Computed values

Within r²SCAN, Sn7Ge (Cm) is found to have an electronic density of states near the Fermi level (within about 0.4 eV) of 0.085 states/eV per atom and a ΔH_mix from the P63/mmc end members Ge and Sn of 26.37 meV per atom. B1 YN (ε_biax = +1% in the (001) plane) was studied in HSE, where its average volume per atom equals 14.8 Å³ per atom. When unstrained YN (Fm-3m) is measured, the volume is 14.65 Å³/atom (diffraction). Within r²SCAN, Gd2CN2O2 (P-3m1) is found to have a net spin moment of 2.00 μ_B/atom. SrBi2S4 (R-3m) was studied in B3LYP, where its calculated E_g^dir equals 2.229 eV.